Calculated properties

Formula & Space group & Case & Method & Remark & Result & experiment \\
\hline
Ga2Li3 & R-3m, no. 166 & with the lattice vectors of Li3Al2 & SCAN & - & density of electronic states g(E) within roughly 0.2 eV on either side of the Fermi level 0.190 states/eV per atom & - \\
Ga2NAs & P3m1 & at 5 GPa & LAK & - & density of electronic states g(E) within roughly 0.2 eV on either side of the Fermi level 0.105 states/eV per atom & - \\
TiTaSi4 & Amm2 & +1% uniaxial strain along [010], other dimensions held & DFT-PBEsol & - & density of electronic states g(E) within roughly 0.2 eV on either side of the Fermi level 0.442 states/eV per atom; elastic strain energy 1.135 meV/atom; stress along the uniaxial loading direction (positive for tension) 2.665 GPa & - \\
RhMo & R-3m, no. 166 & -1% (0001) biaxial strain & DFT-PBE & - & density of electronic states g(E) within roughly 0.2 eV on either side of the Fermi level 0.939 states/eV per atom; Fermi velocity averaged over the Fermi surface 5.849 10⁵ m/s; elastic strain energy 5.481 meV/atom; mean in-plane normal stress in the tension-positive convention -5.752 GPa & - \\
SnVS4 & - & atomically thin sheet, biaxially strained in plane by +2% & LDA (VWN) & - & density of electronic states g(E) within roughly 0.2 eV on either side of the Fermi level 0.466 states/eV per atom; near-EF spin polarization 36.64 %; highest spin moment of any atom 0.551 Bohr magnetons & - \\
Li2GeCrS6 & R3, no. 146 & with the lattice vectors of Li2GeMoS6 & DFT-PBEsol & doubtful & density of electronic states g(E) within roughly 0.2 eV on either side of the Fermi level 0.191 states/eV per atom & - \\
Ti2SiGe & Pmmm & +2% biaxial strain in the (001) plane & DFT-PBE & - & density of electronic states g(E) within roughly 0.2 eV on either side of the Fermi level 0.594 states/eV per atom; mean in-plane normal stress in the tension-positive convention 3.682 GPa & - \\
Ta6CN2 & C2/m & -2.4% biaxial strain in the (001) plane & DFT-PBEsol & - & density of electronic states g(E) within roughly 0.2 eV on either side of the Fermi level 0.370 states/eV per atom; elastic strain energy 21.22 meV/atom; mean in-plane normal stress in the tension-positive convention -11.06 GPa & - \\
NbTe2 & - & atomically thin sheet & DFT-r2SCAN & - & density of electronic states g(E) within roughly 0.2 eV on either side of the Fermi level 0.971 states/eV per atom & - \\
Pb4HgPd & I422, no. 97 & [001] axis strained by +2%, remaining dimensions unchanged & AM05 & - & density of electronic states g(E) within roughly 0.2 eV on either side of the Fermi level 0.407 states/eV per atom; elastic strain energy 2.647 meV/atom; stress along the uniaxial loading direction (positive for tension) 1.661 GPa & - \\
Pb3Si5 & Pmm2 & - & DFT-PBEsol & - & density of electronic states g(E) within roughly 0.2 eV on either side of the Fermi level 0.279 states/eV per atom & - \\
GaGeSbTe4 & I-4m2, no. 119 & - & DFT-r2SCAN & - & density of electronic states g(E) within roughly 0.2 eV on either side of the Fermi level 0.421 states/eV per atom & - \\
SbGaPAs & Pmm2, no. 25 & - & DFT-PBEsol & - & density of electronic states g(E) within roughly 0.2 eV on either side of the Fermi level 0.467 states/eV per atom; Fermi velocity averaged over the Fermi surface 5.523 10⁵ m/s & - \\
MoWSe6 & P4/mmm, no. 123 & - & revTPSS & doubtful & density of electronic states g(E) within roughly 0.2 eV on either side of the Fermi level 0.712 states/eV per atom & - \\
MoW4N5 & Amm2, no. 38 & [010] axis strained by +2%, remaining dimensions unchanged & DFT-PBEsol & - & density of electronic states g(E) within roughly 0.2 eV on either side of the Fermi level 0.540 states/eV per atom & - \\
cubic RuSrO3 & Pm-3m, no. 221 & - & PW91 & not the ground state & density of electronic states g(E) within roughly 0.2 eV on either side of the Fermi level 0.437 states/eV per atom; near-EF spin polarization -5.74 %; highest spin moment of any atom 1.215 Bohr magnetons & RuSrO3 (Pnma): ordered moment = 1.4 μB (for Ru, neutron powder diffraction) \\
AlAuZnO4 & R3m, no. 160 & - & WC & - & density of electronic states g(E) within roughly 0.2 eV on either side of the Fermi level 0.307 states/eV per atom & - \\
RuSi2 & Fm-3m, no. 225 & with the lattice vectors of NiSi2 & DFT (LDA) & - & density of electronic states g(E) within roughly 0.2 eV on either side of the Fermi level 0.609 states/eV per atom; Fermi velocity averaged over the Fermi surface 6.350 10⁵ m/s & - \\
Mg4Sb2Se & P4/mmm, no. 123 & - & DFT-r2SCAN & - & density of electronic states g(E) within roughly 0.2 eV on either side of the Fermi level 0.358 states/eV per atom & - \\
AlInNSb & Pmm2, no. 25 & - & r2SCAN+D3(BJ) & - & density of electronic states g(E) within roughly 0.2 eV on either side of the Fermi level 0.282 states/eV per atom; Fermi velocity averaged over the Fermi surface 7.885 10⁵ m/s & - \\
Nb2CaBaO6 & P4/mmm, no. 123 & uniaxially strained by +2.25% along [100] & DFT-r2SCAN & - & density of electronic states g(E) within roughly 0.2 eV on either side of the Fermi level 0.251 states/eV per atom; elastic strain energy 5.196 meV/atom; stress along the uniaxial loading direction (positive for tension) 5.776 GPa & - \\
Ga2Pd2Sm & I4/mmm, no. 139 & +2% biaxial strain in (110), no Poisson relaxation & DFT (LDA) & - & density of electronic states g(E) within roughly 0.2 eV on either side of the Fermi level 2.473 states/eV per atom; near-EF spin polarization 78.06 %; highest spin moment of any atom 5.472 Bohr magnetons; elastic strain energy 9.864 meV/atom; mean in-plane normal stress in the tension-positive convention 4.197 GPa & - \\
Ni2PdCoGe4 & Pm, no. 6 & -3.6% (001) biaxial strain & r2SCAN+rVV10 & - & density of electronic states g(E) within roughly 0.2 eV on either side of the Fermi level 0.312 states/eV per atom & - \\
Cd2AsI & P3m1, no. 156 & with the lattice vectors of Hg2AsI & DFT (LDA) & - & density of electronic states g(E) within roughly 0.2 eV on either side of the Fermi level 0.192 states/eV per atom; Fermi velocity averaged over the Fermi surface 5.059 10⁵ m/s & - \\
D022 VAl3 & I4/mmm & - & DFT (LDA) & doubtful & density of electronic states g(E) within roughly 0.2 eV on either side of the Fermi level 0.210 states/eV per atom & - \\
MnAgSrAs2 & I-4m2, no. 119 & with the lattice vectors of SrCuMnAs2 & DFT-PBEsol & - & density of electronic states g(E) within roughly 0.2 eV on either side of the Fermi level 0.335 states/eV per atom; near-EF spin polarization 23.72 %; highest spin moment of any atom 3.432 Bohr magnetons & - \\
TaZr2HfSi4 & Pmm2, no. 25 & - & DFT-PBE & - & density of electronic states g(E) within roughly 0.2 eV on either side of the Fermi level 0.475 states/eV per atom & - \\
YSc2BAs4 & Pmmm, no. 47 & pressure: 5 GPa & rSCAN & - & density of electronic states g(E) within roughly 0.2 eV on either side of the Fermi level 0.277 states/eV per atom & - \\
Al2InN2As & P3m1, no. 156 & - & optB88-vdW & - & density of electronic states g(E) within roughly 0.2 eV on either side of the Fermi level 0.125 states/eV per atom & - \\
AgSi3 & P63/mmc, no. 194 & - & DFT (LDA) & doubtful & density of electronic states g(E) within roughly 0.2 eV on either side of the Fermi level 0.367 states/eV per atom & - \\
Zn4HfLa2Ca & R-3m, no. 166 & [0001] axis strained by +2%, remaining dimensions unchanged & SCAN & - & density of electronic states g(E) within roughly 0.2 eV on either side of the Fermi level 0.936 states/eV per atom & - \\
VSrSb2 & I4/mmm, no. 139 & - & DFT-PBE & not the ground state & density of electronic states g(E) within roughly 0.2 eV on either side of the Fermi level 0.575 states/eV per atom; near-EF spin polarization -19.58 %; highest spin moment of any atom 0.669 Bohr magnetons & - \\